Computed values

| Compound | Symmetry | System | observed | Theory | Average volume per atom [A^3/atom] |
|---|---|---|---|---|---|
| V₄YbO₈ | P2₁/c | - | volume 10.64 Å³/atom (150 K, diffraction) | DFT-r2SCAN | 10.7 |
| Al₁₅NbC₈ | P3m1 | - | - | DFT-r2SCAN | 13.2 |
| WAl₂₀Y₁₁O₄₈ | F222 | - | - | DFT-r2SCAN | 10.7 |
| Pd₄Ca₃Si₄ | Immm | - | - | DFT-r2SCAN | 19.3 |
| OsZr | Pm-3m | - | volume 17.37 Å³/atom (diffraction) | DFT-r2SCAN | 17.5 |
| Cu₃₂PbBa₁₅O₃₂ | I-4m2 | - | - | DFT-HSE06 | 16.6 |
| NiSc₃Si₂ | Pnma | - | - | DFT-r2SCAN | 18.1 |
| ZrGeTe4 | Cmc21 | - | volume 29.04 Å³/atom (150 K, diffraction) | rev-vdW-DF2 | 29.6 |
| Zn₂GeS₄ | I-42m | - | - | HSE06+D3 | 20.5 |
| alpha-As2Te3 | C2/m | - | volume 28.35 Å³/atom (300 K, diffraction) | r2SCAN+rVV10 | 29.3 |
| niobium ditelluride | P2₁/m | no spin | NbTe2 (C2/m): volume 26.20 Å³/atom (diffraction) | r2SCAN+rVV10 | 27.5 |
| Sr3Zr2O7 | Ccce | - | - | r2SCAN+rVV10 | 14.6 |
| Al₃LiAs₂Te₂ | P-4m2 | - | - | DFT-r2SCAN | 26.1 |
| Ni₃La₃Si₇ | Amm2 | - | - | DFT-r2SCAN | 17.6 |
| Y₈O | P-3m1 | no spin | - | DFT-r2SCAN | 29.2 |
| Zn₃HgS₄ | P-43m | - | - | r2SCAN+rVV10 | 20.8 |
| K₃BP₂ | C2/c | - | volume 29.20 Å³/atom (diffraction) | HSE06+D3 | 27.0 |
| La₂SrSe₄ | I-42d | - | - | r2SCAN+rVV10 | 27.1 |
| Y3Ge5 | Fdd2 | - | - | DFT-PBEsol | 20.8 |
| Y3Fe5O12 | Ia-3d | - | volume 11.84 Å³/atom (diffraction) | r2SCAN+U | 11.9 |
| TaSi | Cmcm | no spin | - | DFT-r2SCAN | 15.1 |
| Sn₁₆Zn₁₅AuSb₃₂ | P-4 | no spin | - | HSEsol | 30.9 |
| CdMg₃Th₂ | P6₃/mmc | - | - | r2SCAN+rVV10 | 25.5 |
| Ba16Co15CrO48 | P-1 | - | - | r2SCAN+U | 13.4 |
| TaTe₅ | Cmcm | - | - | r2SCAN+rVV10 | 31.5 |
| FeMnZr | Cmcm | - | - | DFT-r2SCAN | 15.7 |
| NbZrN | P4/nmm | - | - | DFT-r2SCAN | 14.4 |
| CeTc4P2 | P42/mnm | - | - | DFT-r2SCAN | 15.6 |
| IrNiP | Pnma | - | - | DFT-r2SCAN | 12.7 |
| β-sodium gallate | - | - | volume 13.12 Å³/atom (diffraction) | DFT-HSE06 | 13.2 |
| ZnSr₃ | P4/mmm | no spin | - | r2SCAN+rVV10 | 41.1 |
| VCrGeC | P-3m1 | - | - | DFT-PBEsol | 11.2 |